MgCd2S2Se (I-4m2) by DFT (r2SCAN) -> volume 25.5 Å³ per atom
Cu8 Mn1 (I4/mmm, #139), on the lattice of MnPt8 by r2SCAN+rVV10 -> magnetic moment 0.50 μB per atom
Ba2 Ga1 Nb1 O6 (Fm3̄m, #225) by hybrid DFT (HSE06) (remark: without LO-TO splitting) -> highest zone-center phonon 790 cm⁻¹
thortveitite-type In₂Si₂O₇, +1% uniaxial strain along [001] by hybrid DFT (HSE06) -> calculated band gap 4.74 eV
Ag2 Al2 S1 Se2 Te1 (P1, #1) by rev-vdW-DF2 -> energy of mixing from AgAlSeTe and AgAlSeS in the Cc structure 8.732 meV/atom
Ba1 N2 Zr1 (I4̄2d, #122) by WC -> calculated band gap 2.13 eV; vs experimental value: Ba1 N2 Zr1 (P4/nmm): band gap = 1.97 eV (polycrystal, optical absorption edge)
C2 Hf1 Si1 (Pmc2₁, #26), -3.6% biaxial strain in the (001) plane by hybrid DFT (HSE06) -> longest distance from C to its first shell of neighbours 2.088 Å, strain normal to the (001) plane 5.120 %
In3AlAs2Sb2 (Pmm2) by GAM -> bulk modulus 38 GPa
Ge1 I1 K1 O6 (P312, #149) by hybrid DFT (HSE06) -> electron effective mass 0.58 electron masses
Ni3ZnC (Pm-3m), -0.8% biaxial strain in the (001) plane by DFT (PBEsol) -> density of states within about 0.2 eV of the Fermi level 0.934 states/eV per atom, energy relative to the unstrained cell 1.841 meV/atom, mean in-plane stress, positive in tension -3.702 GPa
C2 Cr1 Nb1 (P4/mmm, #123) by hybrid DFT (HSE06) -> calculated band gap 0.00 eV
Bi1 I1 S2 Zn1 (C2/m, #12) by hybrid DFT (HSE06) -> mean distance from the Zn site to its 6 nearest neighbours 2.696 Å
Ir3 Mo1 (P6₃/mmc, #194), +2.4% biaxial strain in the (11-20) plane by PET-MAD-S 1.6 (machine-learned potential) -> energy relative to the unstrained cell 30.03 meV/atom, mean in-plane stress, positive in tension 13.26 GPa
Cs2 F2 H4 K3 Na1 (C2, #5) by r2SCAN+D4 -> volume 23.1 Å³ per atom
InAl5As6 (C222) by DFT (PBEsol) -> longitudinal speed of sound in a polycrystal 5.381 km/s, transverse speed of sound in a polycrystal 3.004 km/s, elastic Debye temperature 347.0 K
Bi1 In2 Sb1 Se4 (P2/m, #10) by DFT (r2SCAN) -> lowest optical phonon at the zone centre (negative if imaginary) -45.78 cm⁻¹